First-principles data

At the vdW-DF2 level, FeB [Cmcm] shows a lowest optical phonon at the zone centre (negative if imaginary) of 204.0 cm⁻¹.
According to SCAN0, Cs2MgH4 [I4/mmm] has a computed smallest direct gap of 5.221 eV.
According to MACE-MPA-0 (machine-learned potential), Ga7As4Sb3 [R3m] (at 4 GPa) has a lowest optical phonon at the zone centre (negative if imaginary) of 27.23 cm⁻¹.
According to CHGNet 0.3.0 (machine-learned potential), B2 ruthenium aluminide [Pm-3m] (under uniaxial strain of -3% in the [111] direction) has a volume of 13.4 Å³/atom. In experiments on unstrained RuAl (Pm-3m), the volume is 13.39 Å³/atom (diffraction).
At the r2SCAN level, Pt5AlP [P4/mmm] shows a lattice constant a of 3.915 Å, a lattice constant c of 6.828 Å, a density of 16.40 g/cm³ and a mean distance to the nearest neighbour of 2.532 Å. When it is measured, a = 3.898, c = 6.806 Å (tetragonal 1-5-1 layered structure, 300 K, synchrotron powder XRD).
At the MS-B86bl level, Sc3CoAl4 [Im-3m] shows a volume of 18.1 Å³/atom.
At the AM05 level, Ta2GaC MAX phase [P63/mmc] (+2.4% biaxial strain in the (0001) plane, other dimensions held) shows a density of states within about 0.2 eV of the Fermi level of 0.409 states/eV per atom, an energy relative to the unstrained cell of 21.59 meV/atom and a mean in-plane stress, positive in tension of 9.974 GPa.
According to r2SCAN, GaAl3P3As [Pm] has a computed smallest direct gap of 1.798 eV.
At the PBEsol level, SnGe4 [R3m] shows a volume of 25.2 Å³/atom.
At the r2SCAN level, Li2TlGaS4 [I-4] (remark: without LO-TO splitting) shows a top optical phonon of 394 cm-1.
At the LDA level, KBrF2 [P63/mmc] shows a mean electron mass of 0.95 m_e.
At the r2SCAN+D3(BJ) level, Zr2TiS3H3Cl3 [Cm] shows a mean electron mass of 1.67 m_e.
According to PBEsol, Ag3Al [Cmmm] has a volume of 16.3 Å³/atom.
According to r2SCAN+D3(BJ), LiSnP [R-3m] (on the lattice of LiSnAs) (remark: doubtful: the gap is so narrow that the bands may be crossed or inverted) has a computed smallest direct gap of 0.117 eV.
At the PBEsol+DMFT level, CrCuSe4 [P2/m] shows a largest lasting moment of a d shell in the paramagnet of 3.131 μB and a largest instantaneous moment of a d shell of 3.377 μB.
At the HISS level, Cs2TiF4Cl2 [C2/m] (under 2 GPa pressure) shows a computed band gap of 5.56 eV.